Simulation summary

| formula | symmetry | case | functional | remark | result | expt. |
|---|---|---|---|---|---|---|
| NbW2Ta | Immm | - | r²SCAN | - | unit-cell parameter a 3.221 angstrom; lattice constant b 4.576 angstrom; lattice parameter c 9.097 angstrom; crystal density 15.89 g/cm^3; mean nearest-neighbour (NN) spacing 2.782 angstrom; mean interatomic distance between tantalum and its 8 nearest neighbouring atoms 2.797 angstrom | - |
| ZrCo2Zn | Fm-3m | Al substituting for Co, 1 in 16 | r²SCAN | - | unit-cell parameter a 6.013 angstrom; average bond length at the dopant site (8 nearest neighbors) 2.661 angstrom; change in average atomic volume 1.522 % | - |
| AgNCO | P21/m | ruthenium-on-silver substitution, sublattice concentration 1/8 | r²SCAN+rVV10 | - | unit-cell parameter a 3.256 angstrom; lattice constant b 6.012 angstrom; lattice parameter c 5.694 angstrom; average bond length at the dopant site (2 nearest neighbors) 2.073 angstrom; change in average atomic volume -1.028 % | - |
| Y2GeMoO8 | I-4 | Ga substituting for Ge, 1 in 4 | r²SCAN | - | unit-cell parameter a 5.103 angstrom; lattice parameter c 11.06 angstrom; average bond length at the dopant site (4 nearest neighbors) 1.864 angstrom; change in average atomic volume 0.638 % | - |
| Ga2In3As2Sb3 | F222 | - | r²SCAN | - | unit-cell parameter a 6.198 angstrom; lattice constant b 6.199 angstrom; lattice parameter c 31.17 angstrom | - |
| BiSn2Pd9 | P4/mmm | zinc-on-tin substitution, sublattice concentration 1/4 | r²SCAN | - | unit-cell parameter a 4.018 angstrom; lattice parameter c 12.01 angstrom; average bond length at the dopant site (12 nearest neighbors) 2.794 angstrom; change in average atomic volume -1.553 % | - |
| GaAu2La2 | P4/mbm | - | r²SCAN | - | unit-cell parameter a 8.014 angstrom; lattice parameter c 4.019 angstrom; crystal density 9.540 g/cm^3; mean nearest-neighbour (NN) spacing 2.971 angstrom; minimum atomic pair distance r_min 2.853 angstrom | - |
| KHS (potassium sulfhydrate) | Cmcm | - | HSE06 | - | unit-cell parameter a 4.740 angstrom; lattice constant b 7.036 angstrom; lattice parameter c 8.381 angstrom; crystal density 1.715 g/cm^3; mean nearest-neighbour (NN) spacing 1.956 angstrom; minimum atomic pair distance r_min 1.342 angstrom | KHS (trigonal, R-3m): density 1.7 g/cm³ |
| GaBAs2 | Fmm2 | - | r²SCAN | - | unit-cell parameter a 7.405 angstrom; lattice constant b 14.86 angstrom; lattice parameter c 10.38 angstrom | - |
| Ag3FeC6N6 | P-31m | - | PBEsol | - | unit-cell parameter a 6.729 angstrom; lattice parameter c 7.303 angstrom | a = 7.028, c = 7.255 Å (295 K, powder X-ray diffraction) |
| AlIn4AsSb4 | P1 | - | r²SCAN | - | unit-cell parameter a 4.514 angstrom; lattice constant b 6.373 angstrom; lattice parameter c 11.93 angstrom | - |
| Y2GaSnGe | P21/m | Li substituting for Ga, 1 in 6 | r²SCAN | - | unit-cell parameter a 4.254 angstrom; lattice constant b 8.645 angstrom; lattice parameter c 6.322 angstrom; average bond length at the dopant site (9 nearest neighbors) 2.989 angstrom; change in average atomic volume 0.090 % | - |
| RbNaHg2Br6 | R-3 | Ga substituting for Hg, 1 in 8 | PBEsol | - | unit-cell parameter a 7.099 angstrom; lattice parameter c 24.87 angstrom; average bond length at the dopant site (6 nearest neighbors) 2.754 angstrom; change in average atomic volume -0.387 % | - |
| Hf3TiTe8 | - | sheet | r²SCAN | - | unit-cell parameter a 7.915 angstrom; distance between the outermost atomic planes 3.523 angstrom | - |
| Sc4Rh2AuCu | R-3m | Co substituting for Cu, 1 in 4 | r²SCAN | - | unit-cell parameter a 4.602 angstrom; lattice parameter c 22.59 angstrom; average bond length at the dopant site (8 nearest neighbors) 2.752 angstrom; change in average atomic volume -0.658 % | - |
| Sc4C3 | I-43d | - | HSE06 | - | unit-cell parameter a 7.205 angstrom | a = 7.207 Å (cubic, anti-Th3P4 type, carbon-rich side, in equilibrium with higher carbide, diffraction) |
| Al17ZrB36 | R-3m | - | r²SCAN | - | unit-cell parameter a 8.985 angstrom; lattice parameter c 19.93 angstrom | - |
| SnHfS3Se | P-1 | - | r²SCAN+D3(BJ) | - | unit-cell parameter a 3.675 angstrom; lattice constant b 6.362 angstrom; lattice parameter c 12.56 angstrom | - |
| AgTeO3 | P21/m | - | r²SCAN | - | unit-cell parameter a 5.484 angstrom; lattice constant b 7.412 angstrom; lattice parameter c 6.940 angstrom | - |
| Al2CoRh | P4/mmm | - | r²SCAN | doubtful | unit-cell parameter a 5.834 angstrom; lattice parameter c 5.827 angstrom; crystal density 7.229 g/cm^3; mean nearest-neighbour (NN) spacing 2.508 angstrom; mean interatomic distance between rhodium and its 8 nearest neighbouring atoms 2.539 angstrom | - |
| Ti4AuSbN2 | P-6m2 | Pb substituting for Sb, 1 in 4 | r²SCAN | - | unit-cell parameter a 3.124 angstrom; lattice parameter c 13.24 angstrom; average bond length at the dopant site (12 nearest neighbors) 3.020 angstrom; change in average atomic volume 0.524 % | - |
| Cu3Au-type Pt3Ti | - | cerium-on-titanium substitution, sublattice concentration 1/8 | PBEsol | - | unit-cell parameter a 3.928 angstrom; average bond length at the dopant site (12 nearest neighbors) 2.853 angstrom; change in average atomic volume 2.209 % | - |
| TiMo2CrN4 | Cm | C substituting for N (next to 3 Cr and 3 Ti), 1 in 16 | PBEsol | doubtful: the cells may differ in a second way, such as a distortion that only some of them made, so their differences needn't come from the stated change | unit-cell parameter a 4.872 angstrom; lattice constant b 2.813 angstrom; lattice parameter c 10.89 angstrom; average bond length at the dopant site (6 nearest neighbors) 2.054 angstrom; change in average atomic volume 0.201 % | - |
| SnInCo | P4/mbm | - | r²SCAN | - | unit-cell parameter a 6.306 angstrom; lattice parameter c 5.567 angstrom; crystal density 8.775 g/cm^3; mean nearest-neighbour (NN) spacing 2.676 angstrom; mean interatomic distance between indium and its 4 nearest neighbouring atoms 2.679 angstrom | - |